| Crystal | Space group | Case | Theory | Remark | Heat of formation [eV/atom] | experiment |
|---|---|---|---|---|---|---|
| Zr4S5Te3 | Pm | - | r2SCAN+rVV10 | doubtful: it includes the strain energy of another functional's geometry | -1.55 | - |
| ScP (scandium monophosphide) | #194 | initialized in the NiAs-type phase | SOGGA | - | -1.39 | ScP (Fm-3m): formation enthalpy -343 kJ/mol (298 K, Knudsen effusion at 1767-2209 K) |
| niobium chromium copper boride Nb4CrCuB4 | #83 | - | HSE06 | - | -0.60 | - |
| LiMgSeH | #166 | - | r2SCAN+rVV10 | doubtful: it includes the strain energy of another functional's geometry | -0.87 | - |